According to r2SCAN meta-GGA, BaO2 (barium peroxide) (No. 63) has a calculated bandgap of 2.8 eV.
According to PBEsol+U, SrCeO3 (strontium cerate) (No. 156) (-1% equibiaxial strain in (0001)) has a calculated bandgap of 2.4 eV.
According to AM05, cubic Pb2MgTeO6 ((001) biaxial strain, ε∥ = +1.5%, ε⊥ = 0) has a calculated bandgap of 2.4 eV.
At the GW (G0W0 from PBE) level, cubic STO (No. 221) (P = 16 GPa) shows a calculated bandgap of 3.4 eV. Experiment gives SrTiO3 (cubic perovskite, Pm-3m) at ambient pressure a band gap of 3.2 eV.
According to PBE+D3(BJ), ordered Mo0.25W0.75S2 (No. 44) ((010) biaxial strain, ε∥ = -3%, ε⊥ = 0) has a calculated bandgap of 0.9 eV. Experiment gives Mo0.25W0.75S2 (alloy, P63/mmc) an optical gap of 1.9 eV (1 layer, reflectance contrast at room temperature).
At the HSE06@PBE level, GaAl5N6 (No. 123) (lattice parameters set to Al5InN6 values) shows a calculated bandgap of 3.3 eV.
According to revPBE+D3(BJ), wurtzite beryllium selenide has a calculated bandgap of 4.2 eV. In the lab, BeSe (F-43m) shows a band gap of 4.0 eV.
According to optB88-vdW, hcp titanium has a calculated bandgap of 0.0 eV. Experimentally, it has a band gap of 0 eV (a metal, no gap).
According to HSE06 hybrid DFT, WSn2SiO8 (No. 160) has a calculated bandgap of 3.1 eV.
At the HSE06 hybrid DFT level, Nb2TaAsO10 (No. 6) ([010] axis strained uniaxially by -1%) shows a calculated bandgap of 1.8 eV.
According to LAK, CdSnO3 (cadmium metastannate) (No. 155) has a calculated bandgap of 1.3 eV. In experiments on CdSnO3 (Pnma), the optical gap is 3.0 eV (at an unstated temperature).
According to MS2, Sb (antimony) (No. 194) has a calculated bandgap of 0.0 eV. Experimentally, Sb (amorphous) has a band gap of 0.1 eV.
At the GW (G0W0 from LDA) level, β-gallium(III) nitride shows a calculated bandgap of 2.7 eV. When it is measured, the band gap is 3.23 eV (cubic, 300 K).
At the HSE06@PBE level, forsterite (magnesium orthosilicate) (No. 62) (P = 7.5 GPa) shows a calculated bandgap of 7.1 eV. In the lab, Mg2SiO4 (forsterite, Pnma) at ambient pressure shows a band gap of 8.8 eV (298 K, approximate value).
At the HSE06@PBE level, ordered Ga0.5Al0.5N (No. 31) shows a calculated bandgap of 4.3 eV.
At the HSE06 hybrid DFT level, AlGa2As3 (No. 156) ((10-10) biaxial strain, ε∥ = -2.4%, ε⊥ = 0) shows a calculated bandgap of 1.6 eV.